rock salt NaCl by r2SCAN+D3 -> volume per atom 21.4 Å3/atom [observed: volume 22.42 Å³/atom (295 K, diffraction)]
NaCl-type rubidium hydride by rVV10 -> volume per atom 26.1 Å3/atom [observed: volume 27.35 Å³/atom (298 K, diffraction)]
C15 YRh₂ by revPBE+D3 -> volume per atom 17.1 Å3/atom [observed: volume 17.56 Å³/atom (diffraction)]
sodium magnesium trifluoride (NaMgF₃) (Pnma, orthorhombic) by optB86b-vdW -> volume per atom 11.4 Å3/atom [observed: volume 11.20 Å³/atom (175 K, diffraction)]
anti-CdCl2-type yttrium hypocarbide by vdW-DF3-opt2 -> volume per atom 22.4 Å3/atom [observed: volume 22.71 Å³/atom (diffraction)]
spinel iron thiochromite by DFT (PBEsol) -> volume per atom 16.3 Å3/atom [observed: volume 17.83 Å³/atom (diffraction)]
zinc blende beryllium telluride by PBEsol, at 300 K with vibrations, on the crystal relaxed again in that -> volume per atom 22.3 Å3/atom
caesium triborate (CsB₃O₅) (P2₁2₁2₁, orthorhombic) by vdW-DF3-opt2 -> volume per atom 13.3 Å3/atom [observed: volume 13.49 Å³/atom (diffraction)]
alpha-Sm (R-3m) by vdW-DF3-opt2 -> volume per atom 32.2 Å3/atom [observed: volume 33.12 Å³/atom (diffraction)]
rubidium iron molybdate (RbFeMo₂O₈) (P-3m1, trigonal) by r2SCAN+D3 (remark: D3 may have made this false) -> volume per atom 18.0 Å3/atom
K₃CdB₅O₁₀ (P2₁/c, monoclinic) by hybrid DFT (HSE06) (remark: it relaxed far from the starting structure) -> volume per atom 14.6 Å3/atom [observed: volume 13.75 Å³/atom (296 K, diffraction)]
hexagonal Sc₃In by r2SCAN+rVV10 -> volume per atom 22.9 Å3/atom [observed: volume 23.13 Å³/atom (diffraction)]